Relaxed structures from a DFT study of interstitial Si in SrTiO3 (Pm-3m)

They can include metastable forms and reference structures, such as a clean host or a free molecule. Learned potentials proposed many of the starting structures, and made any amorphous part.

A periodic cell (O36SiSr12Ti12, charge +4), relaxed in r2SCAN with forces of up to 0.21 eV/Å left:
61
Lattice="3.9067 7.8133 3.9067 3.9067 3.9067 -7.8133 -3.9067 7.8133 -3.9067" pbc="T T T"
O 1.842 7.866 -9.635
Si 0.306 12.054 -9.564
O 0.127 10.283 -9.509
O 1.921 15.585 -9.493
O 1.17 12.946 -8.345
O 2.081 9.873 -7.778
Sr 3.892 11.673 -7.783
Sr 0.014 7.865 -7.727
O -1.944 9.687 -7.726
Sr -0.133 11.501 -7.072
O 3.907 5.685 -6.473
O 3.818 13.661 -6.18
O 2.109 7.773 -5.957
O 2.07 15.693 -5.959
Ti 1.897 5.934 -5.904
Ti 5.807 9.755 -5.903
Ti 5.738 13.668 -5.874
O 0.08 9.575 -5.784
Ti -2.048 9.673 -5.821
Ti 1.991 9.72 -5.765
O 0.047 5.795 -5.745
O -1.962 7.795 -5.725
O 3.943 9.771 -5.709
O 1.96 11.728 -5.68
O 0.04 13.715 -5.738
Ti 1.965 13.665 -5.667
O 2.453 4.079 -5.499
O 5.575 13.566 -3.961
Sr 0.06 3.896 -3.856
O 2.028 6.059 -3.857
Sr 0.016 7.823 -3.903
O -1.715 10.046 -3.929
Sr 3.882 11.653 -3.886
O 2.125 13.81 -3.903
Sr 3.904 7.798 -3.848
O 1.973 9.613 -3.844
O 5.991 9.947 -3.804
Sr 0.065 11.796 -3.832
O -2.108 7.834 -2.506
Ti -1.808 9.893 -2.113
O 1.935 11.711 -2.114
Ti 1.94 5.901 -1.976
O -0.019 6.008 -1.993
O 0.012 13.638 -2.048
O -0.027 1.962 -1.852
O 1.803 3.982 -1.947
Ti -1.876 5.82 -1.883
Ti 1.999 9.76 -1.884
Ti 5.878 9.764 -1.937
O 4.022 9.925 -1.923
O -0.01 9.727 -1.754
Ti 1.958 13.589 -1.838
O 2.046 7.865 -1.748
Sr 0.005 3.907 -0.038
Sr 3.897 7.826 0.009
O 2.081 9.951 0.01
Sr 0.049 11.747 -0.002
O 1.901 13.444 -0.003
O 1.871 5.745 0.067
O 1.919 7.827 1.817
Sr 3.789 7.728 3.461
